DFT results

PdSn2 (#225)
functional: r2SCAN
density of states within about 0.2 eV of the Fermi energy: 0.362 states/eV per atom
average Fermi velocity: 10.25 10⁵ m/s

Cu2Te2S (C2/m), +3% biaxial strain in the (001) plane
functional: SOGGA
density of states within about 0.2 eV of the Fermi energy: 0.456 states/eV per atom
E_strained − E_unstrained: 4.250 meV atom⁻¹
avg. in-plane stress (+ = tension): 1.067 GPa

Ni2S (#63), at the lattice parameters of Ni2Se
functional: r2SCAN
density of states within about 0.2 eV of the Fermi energy: 0.926 states/eV per atom

PtZn2In (#119), at the lattice parameters of PtAu2In
functional: AM05
density of states within about 0.2 eV of the Fermi energy: 0.302 states/eV per atom
average Fermi velocity: 8.176 10⁵ m/s

CoPt (#166)
functional: optB86b-vdW
density of states within about 0.2 eV of the Fermi energy: 1.036 states/eV per atom
average Fermi velocity: 3.758 10⁵ m/s
spin polarisation near the Fermi level: -51.59 %
largest on-site spin moment: 1.808 μB
measured: CoPt (P4/mmm): ordered moment = 1.7 μB (for Co, on a powder)

ZrMoSe3Te (#156), +4.5% shear deformation between [1-100] and [0001]
functional: MS2
density of states within about 0.2 eV of the Fermi energy: 0.319 states/eV per atom

TaCr2 (Fd-3m)
functional: r2SCAN
density of states within about 0.2 eV of the Fermi energy: 0.848 states/eV per atom

Ba2PtAu (#38), under an applied pressure of 1.5 GPa
functional: r2SCAN
density of states within about 0.2 eV of the Fermi energy: 0.539 states/eV per atom
average Fermi velocity: 5.285 10⁵ m/s